DFT results

MgSiO3 (space group C2/m) | HSE06@PBE | calculated smallest direct gap 6.611 eV; vs measured: MgSiO3 (enstatite, Pbca): band gap = 8.8 eV (300 K, normal-incidence specular reflectance)
CaBr2 (space group P-3m1) | PBE+D3(BJ) | calculated smallest direct gap 4.655 eV
Sr2TiZrO6 (space group I4/m) | DFT-PBEsol | calculated smallest direct gap 2.703 eV
zinc-blende GeC (space group F-43m) | optB88-vdW | calculated smallest direct gap 2.921 eV
Hf3ZrO8 (space group Amm2) | HSE06@PBE | calculated smallest direct gap 6.481 eV
HfZrCl8 (space group P2), +3% (001) biaxial strain, out-of-plane dimension fixed | HSE06@PBE | calculated smallest direct gap 5.317 eV
GeTiO4 (space group Cmmm) | BLYP | calculated smallest direct gap 1.023 eV
MgZnO2 (space group Pmn21), uniaxially strained by -3% along [010] | HSE06@PBE | calculated smallest direct gap 3.586 eV; vs measured: MgZnO2 (alloy, P63mc): band gap = 4.5 eV (film)
WMoS3Se (space group R3m), -3% biaxial strain in the (0001) plane | rev-vdW-DF2 | calculated smallest direct gap 1.503 eV
Cs2TiGe3O9 (space group P63/m), (0001) in-plane biaxial strain of +1.5% | DFT-PBE | calculated smallest direct gap 3.006 eV
PbSrHfSnO6 (space group Pmmm), under 3 GPa | HSE06@PBE | calculated smallest direct gap 4.677 eV
InGaP2 (space group P3m1) | hybrid DFT (HSE06) | calculated smallest direct gap 1.462 eV; vs measured: InGaP2 (alloy, F-43m): band gap = 1.9 eV (295 K)
Sc2TaNbO8 (space group P2), uniaxially strained by -2.25% along [001] | r2SCANh | calculated smallest direct gap 5.138 eV
InGaS3 (space group C2/m) | DFT-PBEsol | calculated smallest direct gap 0.287 eV; vs measured: InGaS3 (P61): band gap = 2.73 eV (imaging spectroscopic ellipsometry)
Cd5HgS6 (space group P3m1) | PBE0@PBE | calculated smallest direct gap 2.260 eV
TaNbO5 (space group Pm) | DFT-PBEsol | calculated smallest direct gap 2.477 eV
Mg4SeTe3 (space group P3m1), +1% (0001) biaxial strain, out-of-plane dimension fixed | HSE06@PBE | calculated smallest direct gap 2.669 eV
Cs2Tl2Br3Cl3 (space group Fmm2), uniaxially strained by -0.8% along [010] | DFT-PBEsol | calculated smallest direct gap 1.063 eV
AlBNP (space group P-6m2), +3% shear strain between [1-100] and [11-20] | HSE06@PBE | calculated smallest direct gap 1.640 eV
Sr3HfSn2O9 (space group P4/mmm), with the lattice vectors of Sr3HfTi2O9 | DFT (r2SCAN) | calculated smallest direct gap 4.026 eV
TiO2-II, (001) in-plane biaxial strain of -1.5% | GLLB-SC | calculated smallest direct gap 4.791 eV; vs measured: unstrained TiO2 (anatase, I41/amd): smallest direct gap = 3.5 eV
MgHg3S3Se (space group Pm), +2% biaxial strain in the (001) plane | optB88-vdW (remark: doubtful: the gap is so narrow that the bands may be crossed or inverted) | calculated smallest direct gap 0.094 eV
Cu2CN2 (space group I4/mmm), (100) in-plane biaxial strain of -1.5% | B3LYP | calculated smallest direct gap 3.256 eV
Si5GeN8 (space group Cc) | DFT-PBEsol | calculated smallest direct gap 4.091 eV
wurtzite CdSe | PBE+D3 | calculated smallest direct gap 0.624 eV; vs measured: band gap = 1.7 eV (300 K)
SnSiO4 (space group F222), (001) in-plane biaxial strain of -3% | HSE06@PBE | calculated smallest direct gap 4.095 eV
SnGeO4 (space group Cmmm) | DFT (r2SCAN) | calculated smallest direct gap 1.727 eV
MoTe2, nanosheet, uniaxial strain of +3% in the sheet plane, transverse to the shortest primitive vector | HSE06@PBE | calculated smallest direct gap 1.567 eV
PbSiCl6 (space group C2), uniaxial strain ∥ [100]: +2.4%, transverse dimensions constant | RPBE+D3 | calculated smallest direct gap 3.782 eV
YScO3 (space group Pnma) | HSE03 | calculated smallest direct gap 5.992 eV
MoWSSe3 (space group P3m1) | GFN1-xTB (tight binding) | calculated smallest direct gap 1.524 eV
tetragonal SrZrO3 (space group I4/mcm) | PBE0@PBE | calculated smallest direct gap 6.405 eV